Ag<sub>2</sub>BeSiSe<sub>4</sub> (space group I-4, no. 82) by AFQMC on the volume (with the RPA's size correction) -> bulk modulus K calculated with AFQMC 64.5 GPa, AFQMC equilibrium volume 21.98 A^3/atom, relative change in cell volume on going from DFT to auxiliary-field QMC -1.6 %
lithium niobite (LiNbO<sub>2</sub>) by AFQMC on the volume (with the RPA's size correction) -> bulk modulus K calculated with AFQMC 155.4 GPa, AFQMC equilibrium volume 9.51 A^3/atom, relative change in cell volume on going from DFT to auxiliary-field QMC -0.1 % [expt.: volume = 9.66 Å³/atom (diffraction)]
Ca<sub>3</sub>BN<sub>3</sub> (space group P4/mmm, no. 123) by AFQMC on the volume (with the RPA's size correction) -> bulk modulus K calculated with AFQMC 82.7 GPa, AFQMC equilibrium volume 14.75 A^3/atom, relative change in cell volume on going from DFT to auxiliary-field QMC 2.2 % [expt.: volume = 14.78 Å³/atom (diffraction)]
Ag2InBO4 (space group I-4) by AFQMC on the volume (with the RPA's size correction and r2SCAN's curve) -> bulk modulus K calculated with AFQMC 136.7 GPa, AFQMC equilibrium volume 12.35 A^3/atom
Ga2GeS (space group I-42d) by AFQMC on the volume (with the RPA's size correction) -> bulk modulus K calculated with AFQMC 71.1 GPa, AFQMC equilibrium volume 21.83 A^3/atom, relative change in cell volume on going from DFT to auxiliary-field QMC -1.1 %
Sr<sub>2</sub>TeF<sub>2</sub> (space group I4/mmm, no. 139) by AFQMC on the volume (with the RPA's size correction and r2SCAN's curve) -> bulk modulus K calculated with AFQMC 51.5 GPa, AFQMC equilibrium volume 22.69 A^3/atom
Ca<sub>2</sub>H<sub>3</sub>I (space group P-3m1, no. 164) by AFQMC on the volume (with the RPA's size correction) -> bulk modulus K calculated with AFQMC 40.4 GPa, AFQMC equilibrium volume 16.52 A^3/atom, relative change in cell volume on going from DFT to auxiliary-field QMC 0.5 %
chalcopyrite zinc tin phosphide (space group I-42d, no. 122) by AFQMC on the volume (with the RPA's size correction) -> bulk modulus K calculated with AFQMC 76.6 GPa, AFQMC equilibrium volume 22.45 A^3/atom, relative change in cell volume on going from DFT to auxiliary-field QMC -0.7 % [expt.: bulk modulus = 69.4 GPa (chalcopyrite, 298 K)]
AgMg<sub>2</sub>GaS<sub>4</sub> (space group I-42m, no. 121) by AFQMC on the volume (with the RPA's size correction) -> bulk modulus K calculated with AFQMC 66.1 GPa, AFQMC equilibrium volume 21.92 A^3/atom, relative change in cell volume on going from DFT to auxiliary-field QMC -0.9 %
SrMg2Bi2 (space group P-3m1) by AFQMC on the volume (with the RPA's size correction) -> bulk modulus K calculated with AFQMC 40 GPa, AFQMC equilibrium volume 31.33 A^3/atom, relative change in cell volume on going from DFT to auxiliary-field QMC -1.0 %
KZnAsO<sub>4</sub> (space group I-4, no. 82) by AFQMC on the volume (with the RPA's size correction) -> bulk modulus K calculated with AFQMC 46.3 GPa, AFQMC equilibrium volume 17.13 A^3/atom, relative change in cell volume on going from DFT to auxiliary-field QMC 0.3 %
NbBO<sub>4</sub> (space group I4<sub>1</sub>/amd, no. 141) by AFQMC on the volume (with the RPA's size correction) -> bulk modulus K calculated with AFQMC 279.3 GPa, AFQMC equilibrium volume 8.79 A^3/atom, relative change in cell volume on going from DFT to auxiliary-field QMC -1.0 % [expt.: volume = 8.81 Å³/atom (diffraction)]